Simulation summary

Q: What does SevenNet-0 (machine-learned potential) give for chalcopyrite CuInS$_{2}$?
A: The volume is 22 Å³/atom.
When it is measured, the volume is 21.04 Å³/atom (diffraction).

Q: What does CHGNet 0.3.0 (machine-learned potential) give for TmAl3 (Pm-3m)?
A: The volume is 19 Å³/atom.

Q: What does SevenNet-l3i5 (machine-learned potential) give for trigonal NbMoNi$_{6}$ (P-3m1) (2 + 2 superlattice)?
A: The volume is 12 Å³/atom.

Task: estimate the MACE-MPA-0 (machine-learned potential) result for tetragonal SrYO$_{2}$Br (I4mm).
Answer: volume 22 Å³/atom